Benchmark for beta-SiBr4

### Volume
| source | value | notes |
|---|---|---|
| r²SCAN+D3(BJ) | 33.42 Å³/atom | calculated |
| rev-vdW-DF2 | 32.71 Å³/atom | calculated |
| LDA | 29.97 Å³/atom | calculated |
| CHGNet 0.3.0+D3(BJ) (machine-learned potential) | 31.08 Å³/atom | calculated |
| PET-MAD-S 1.6+D3(BJ) (machine-learned potential) | 33.22 Å³/atom | calculated |
| r²SCAN+rVV10 | 32.76 Å³/atom | calculated |
| r²SCAN+D4 | 34.06 Å³/atom | calculated |
| expt. | 33.91 Å³/atom | 147 K, diffraction |